Simulation summary

ordered Ga0.5Al0.5N (R-3m, No. 166), P = 12 GPa / DFT (PBEsol) / volume: 8.5 Å³ per atom
Ni3Sn2Bi2 (Cm, No. 8), P = 9 GPa / DFT (PBEsol) / volume: 17.6 Å³ per atom
CsPb4As3 (P4/mmm, No. 123) / DFT-LDA / volume: 31.5 Å³ per atom
WMoGe2Si2 (Cm, No. 8) / DFT (r2SCAN) / volume: 14.2 Å³ per atom
ordered NiGe0.5Si0.5 (Pmn21, No. 31), +2% biaxial strain parallel to (001) / PET-OMat-S (machine-learned potential) / volume: 13.1 Å³ per atom
HfSn3O8 (Pmmm, No. 47), +3% biaxial strain parallel to (010) / DFT (PBE) / volume: 13.5 Å³ per atom
Ti4C3N (Pm-3m, No. 221) / DFT (PBE) / volume: 10.0 Å³ per atom
K3W4O12 (Im-3m, No. 229) / DFT (PBEsol) / volume: 12.4 Å³ per atom
TiVC2 (P4/mmm, No. 123) / DFT (PBE) / volume: 9.5 Å³ per atom
MgTiNi2Bi2 (R3m, No. 160), -1% biaxial strain parallel to (0001) / PET-MAD-S 1.6 (machine-learned potential) / volume: 18.8 Å³ per atom
Cs2Sn2Cl3Br3 (P4mm, No. 99), -0.8% axial strain in the [100] direction / DFT (PBE) / volume: 38.1 Å³ per atom
TaTi3Si3Ge (Pm, No. 6) / vdW-DF-cx / volume: 15.1 Å³ per atom
BC8 silicon / DFT-LDA / volume: 17.6 Å³ per atom; vs observed: volume = 18.26 Å³/atom (diffraction)
NiCoO2 (R-3m, No. 166), +2.25% biaxial strain parallel to (0001) / rigid-ion Morse (force field) / volume: 13.8 Å³ per atom
ZnSnO2 (P4mm, No. 99) / PBE+D3(BJ) / volume: 16.8 Å³ per atom
Ti3Cu2Al2 (I4mm, No. 107), -1.5% biaxial strain parallel to (001) / MACE-MPA-0 (machine-learned potential) / volume: 14.7 Å³ per atom